In2Ba3As3P (C2, #5), at p = 3 GPa by hybrid DFT (HSE06) => calculated band gap 1.55 eV
ScZrZnCd (I4/mmm) by DFT-PBEsol => electronic density of states near the Fermi level (within about 0.2 eV) 0.988 states/eV per atom, modulus of rigidity (Hill average) 35.43 GPa, VRH Young's modulus 94.35 GPa, elastic stiffness c11 150.9 GPa, elastic stiffness c12 40.54 GPa, elastic stiffness c13 86.20 GPa
bismuth selenide (R-3c, #167) by HISS+SOC => calculated minimum vertical band gap 0.682 eV [expt.: Bi2Se3 (quintuple-layer structure, R-3m): band gap = 0.3 eV (ARPES)]
TaW5Mo2 (I4/mmm) by hybrid DFT (HSE06) => electronic density of states near the Fermi level (within about 0.2 eV) 0.337 states/eV per atom
Y3La (Pm-3m, #221) by DFT-PBEsol => electronic density of states near the Fermi level (within about 0.4 eV) 1.513 states/eV per atom, modulus of rigidity (Hill average) 19.56 GPa, VRH Young's modulus 50.22 GPa, highest Gamma-point phonon wavenumber of the calculated cell 127.8 1/cm, mixing energy relative to La and Y in the Fm-3m structure 11.54 meV/atom, VRH Poisson's ratio 0.284
MoTaSi2C4 (P3m1, #156), at p = 4 GPa by r²SCAN+SOC => volume 11.8 Å³ per atom
RbAsF4 (C2, #5) by DD-RSH-CAM => calculated band gap 9.41 eV
Al4PAs2Sb (I-42m, #121), +3% [100] uniaxial strain by DFT (r2SCAN) (remark: without LO-TO splitting) => ω_max(Γ) 403 1/cm
Rh3Sb (I4/mmm, #139) by hybrid DFT (HSE06) => lowest optical phonon frequency at Γ (imaginary shown as negative) -240.4 1/cm
V2GeSn (Pmm2) by HISS => calculated band gap 0.00 eV
YLuPAsO8 (I-4m2) by DFT (r2SCAN) => unit cell dimension a 6.932 Å, lattice constant c 6.131 Å, crystal density 5.611 g/cm^3, average distance from each atom to its closest neighbor 1.724 Å
Ga2Rb2SiGe (P-6m2, #187) by hybrid DFT (HSE06) => lowest optical phonon frequency at Γ (imaginary shown as negative) 42.36 1/cm